Computed values

GGA-PBEsol predicts that B-V2O5 (C2/c) has a theoretical smallest valence-to-conduction band gap at the same k-point of 1.436 eV. In experiments on V2O5 (Pmmn), the smallest direct gap is 2.3 eV (powder, diffuse reflectance).
rev-vdW-DF2 predicts that Ga3B3N4P2 (P3m1) has a heat of formation of -0.30 eV per atom.
GGA-PBEsol predicts that full-Heusler ZrCo2Ga (Fm-3m) (+2% biaxial strain in (001), no Poisson relaxation) has a mL (most magnetic element) of 0.022 μB, a strain energy of 12.43 meV/atom and a mean biaxial stress (tension positive) of 7.412 GPa.
rev-vdW-DF2 predicts that In6TeSe2S3 (P3m1) has an average volume per atom of 29.2 Å³ per atom.
EAM (force field) gives Co6PtNi (Pmm2) a frequency of the lowest Γ-point optical mode (negative values denote imaginary frequencies) of 75.27 cm⁻¹.
N12 gives Ag2Li2MoO4 (C2/m) a density of states within about 0.2 eV of the Fermi energy of 0.123 states/eV per atom.
GGA-PBEsol predicts that Zr3In (P63/mmc) has a 589 nm reflectivity of 55.19 %, a RI at 589 nm of 3.150, an imaginary part of the refractive index at 589 nm of 3.301, a RI at 193 nm of 1.736 and an imaginary part of the refractive index at 193 nm of 2.300.
LDA gives BaCu3O4 (Cmmm) (+1.5% uniaxial strain along [001]) a density of states within about 0.2 eV of the Fermi energy of 0.401 states/eV per atom.